Simulation summary

crystal  space group  observed  method  remark  result
MgAg2Sn  P4/mmm  -  r²SCAN  -  states at Fermi level with spin-orbit coupling 0.32 per eV per atom
BaAl2Te4  I422  BaAl2Te4 (P4/nbm): volume 34.77 Å³/atom (diffraction)  r2SCAN+rVV10  -  volume 35 Å³/atom
KCaInCl6  P-31c  -  r2SCAN+rVV10 shifted to the HSE06 gap  -  refractive index at long wavelengths 1.66; electronic permittivity 2.77; refractive index at 589 nm 1.69; birefringence at long wavelengths 0.015; birefringence at 589 nm 0.016; Abbe number 41
TlAg2RuCl8  P2/m  -  r2SCAN+rVV10  -  quadrupole coupling size (Ru) 170 MHz; highest NQR line (Ru) 47.2 MHz
MgZr2In  I4/mmm  -  r²SCAN  -  mean Bader basin volume (Mg) 6.8 Å³; mean Bader basin volume (Zr) 23.2 Å³; mean Bader basin volume (In) 33.0 Å³
Mo12PtGe3  Pmmm  -  r²SCAN  -  mean Bader basin volume (Mo) 14.8 Å³; mean Bader basin volume (Pt) 18.7 Å³; mean Bader basin volume (Ge) 15.4 Å³
Y2ZrIr4Ga3  P-4m2  -  r²SCAN  -  states at Fermi level with spin-orbit coupling 0.47 per eV per atom
Co2NiGe2  Pmma  -  r²SCAN  -  mean Bader basin volume (Co) 10.8 Å³; mean Bader basin volume (Ni) 11.4 Å³; mean Bader basin volume (Ge) 14.2 Å³
Pd6Pt2Bi  C2/m  -  r²SCAN  -  plasma frequency 3.96 eV; rms Fermi velocity 3.05 ×10⁵ m/s; resistivity times mean free path 11.2 ×10⁻¹⁶ Ω m²; lowest plasma frequency 3.31 eV; highest plasma frequency 4.27 eV; resistivity times mean free path along best axis 9.44 ×10⁻¹⁶ Ω m²
Zr6ZnC4  Cmcm  -  r²SCAN  -  volume 15 Å³/atom
Ba2CaF8  Cm  -  r²SCAN  -  nearest neighbours (F–F) 2.00 Å; nearest neighbours (Ca–F) 2.24 Å; nearest neighbours (Ba–F) 2.57 Å
Ca2PtIn  P4/mmm  -  r²SCAN  metallic, and in good metals electrons carry most of the heat  bulk over shear modulus 2.52; longitudinal sound speed 3.37 km/s; transverse sound speed 1.72 km/s; mean sound speed 1.92 km/s; Debye temperature 197 K; minimum lattice thermal conductivity 0.45 W/(m K)
VAs3O9  Cc  -  r2SCAN+U  -  bulk modulus 50 GPa
Ra2YbBiO6  Fm-3m  -  HSE  -  theoretical least direct gap 3.16 eV
Mg4Pt3Au  P4/mmm  -  r²SCAN  -  volume 16 Å³/atom
Ba2Pd6AgSb  C2/m  -  r²SCAN  -  interband ε2 (0.5 eV) 34; interband ε2 (0.75 eV) 22; interband ε2 (1 eV) 24; interband ε2 (1.25 eV) 22; interband ε2 (1.5 eV) 21; interband ε2 (2 eV) 19